First-principles data

At the r²SCAN level, cubic Na4 O8 Sn3 (P4132, no. 213) shows a static dielectric constant of 8.5.

According to HSE06, monoclinic F1 Lu1 O3 Se1 (P21/m, no. 11) has a static dielectric constant of 7.4.

At the r2SCAN+rVV10 level, tetragonal Cl4 K1 Tl1 (I41/a, no. 88) shows a static dielectric constant of 8.4.

At the r²SCAN level, AcBiO2Se (Amm2) shows a static dielectric constant of 25.9.

According to r²SCAN, LiBiSe2 (Fd-3m) has a static dielectric constant of 112.1.

According to r2SCAN+rVV10, ZnGa2SiP4 (I-42m) has a static dielectric constant of 11.3.

At the r2SCAN+rVV10 level, monoclinic Cl4 Cs2 F2 Hf1 (C2/m, no. 12) shows a static dielectric constant of 5.2.

At the r²SCAN level, monoclinic Ga2 Mg2 N4 Sr1 (Cm, no. 8) shows a static dielectric constant of 15.9.

At the r2SCAN+rVV10 level, cubic BaCl2 shows a static dielectric constant of 6.8. Measurements on BaCl2 (Pnma) find a static permittivity of 9.81 (298 K).

At the r2SCAN+rVV10 level, defect chalcopyrite CdGa2Se4 (I-4) shows a static dielectric constant of 9.8. When it is measured, the static permittivity is 8.2 (along c).

At the r²SCAN level, NaLiTa2O4 (R3m) shows a static dielectric constant of 12.4.

According to r²SCAN, monoclinic Ba1 S2 Sn1 (P21/c, no. 14) has a static dielectric constant of 14.9.

According to r²SCAN, Ti2NbO2N3 (Cmc21) has a static dielectric constant of 54.8.

At the r²SCAN level, alpha-quartz GeO2 (P3121) shows a static dielectric constant of 5.9. In experiments on GeO2 (P42/mnm), the static permittivity is 14.5 (single crystal, in the basal plane, infrared reflectance).

At the r2SCAN+rVV10 level, In(TeO3)F (P21/c) shows a static dielectric constant of 10.9.

At the r2SCAN+rVV10 level, monoclinic I1 In2 Li1 Se3 (Cm, no. 8) shows a static dielectric constant of 8.4.

At the r²SCAN level, Ca2InNbO6 (P21/c) shows a static dielectric constant of 26.7. Experimentally, Ca(In0.5Nb0.5)O3 (alloy, perovskite) has a static permittivity of 30 (ceramic, microwave frequency).

According to r2SCAN+rVV10, LuIn6P7S28 (I-4) has a static dielectric constant of 8.9.

According to r²SCAN, trigonal Ga8 S9 (P-3m1, no. 164) has a static dielectric constant of 8.9.

According to r2SCAN+rVV10, hexagonal As1 Na1 Sr1 (P-62m, no. 189) has a static dielectric constant of 15.4.

According to r2SCAN+rVV10, Ba3WO5Cl2 (Amm2) has a static dielectric constant of 11.4.

At the r2SCAN+rVV10 level, sulvanite Cu3VS4 (P-43m, no. 215) shows a static dielectric constant of 7.4.

According to HSE06, tetragonal Al1 Ga1 Pd2 Ta2 (P-4m2, no. 115) has a static dielectric constant of 28.3.

According to r²SCAN, NaLi2Br3 (Cmc21) has a static dielectric constant of 4.5.

According to r2SCAN+rVV10, tetragonal B1 F6 K1 Na2 (I-4m2, no. 119) has a static dielectric constant of 5.7.

At the r2SCAN+rVV10 level, orthorhombic Cs1 P2 Pd1 Tl1 (Cmcm, no. 63) shows a static dielectric constant of 24.6.

According to r²SCAN, orthorhombic Ga3 S4 (Pnnm, no. 58) has a static dielectric constant of 9.4.

According to r2SCAN+rVV10, AlPO4 (C2221) has a static dielectric constant of 4.0. Experimentally, AlPO4 (phase not stated) has a static permittivity of 3 (microwave dielectric ceramic).

According to r2SCAN+rVV10, Cs2Ge2Br3Cl3 (P3m1) has a static dielectric constant of 7.8.

At the r²SCAN level, monoclinic F1 O2 V1 (Cc, no. 9) shows a static dielectric constant of 23.8.

According to r2SCAN+rVV10, monoclinic I4 Pb1 Sr1 (P2/c, no. 13) has a static dielectric constant of 12.0.

According to r2SCAN+rVV10, KTa(PO4)2 (C2/m) has a static dielectric constant of 9.4.